Ga<sub>7</sub>InSe<sub>4</sub>S<sub>4</sub> [#8], [010] axis strained by +2%, remaining dimensions unchanged by HSE06@PBE → calculated bandgap 1.62 eV
wurtzite GaN [#186] by DFT (PBEsol) → isotropic shear modulus μ (Hill approximation) 108.1 GPa, Young's modulus (Voigt–Reuss–Hill average) 272.4 GPa, C<sub>11</sub> 346.2 GPa, C<sub>12</sub> 128.0 GPa, C<sub>13</sub> 92.28 GPa; vs experiment: shear modulus 121 GPa (wurtzite, single crystal, indentation), Young's modulus 308 GPa (single crystal), C11 390 GPa (wurtzite, single crystal, bulk), C12 129.2 GPa (wurtzite, single crystal, 303 K, resonant ultrasound spectroscopy with laser-Doppler interferometry), C13 106 GPa (single crystal, 300 K)
FeLiS<sub>2</sub>O<sub>8</sub> [#12] by PBEsol0 → net magnetic moment μ 0.42 μB per atom
PbSi7C8 [P3m1], at 20 GPa by DFT (PBEsol) → unit-cell edge length a 3.059 Å, unit-cell edge length c 20.27 Å, mass density 5.053 g cm⁻³, average nearest-neighbour interatomic distance 1.850 Å, shortest Pb–neighbor distance in the first coordination shell 2.075 Å, distance from Pb to its farthest first-shell neighbor 2.197 Å
SnGeSeTe [#6], sheared by +1.8% between the [100] and [010] axes by r2SCAN+rVV10 → calculated min. direct gap 0.805 eV
WP [#187], P = 2.5 GPa by optB86b-vdW → calculated bandgap 0.00 eV; vs experiment: WP (Pnma) at ambient pressure: band gap 0 eV (a metal, no gap)
hexagonal InN, +1% equibiaxial strain in (0001) by GFN1-xTB (tight binding) → strain-induced change in total energy 1.425 meV/atom, avg. in-plane stress (+ = tension) 1.294 GPa
BaCaTi2O6 [Amm2, orthorhombic], (001)-plane biaxial strain: -0.5% by rigid-ion Morse (force field) (remark: doubtful) → atomic volume 12.0 A^3/atom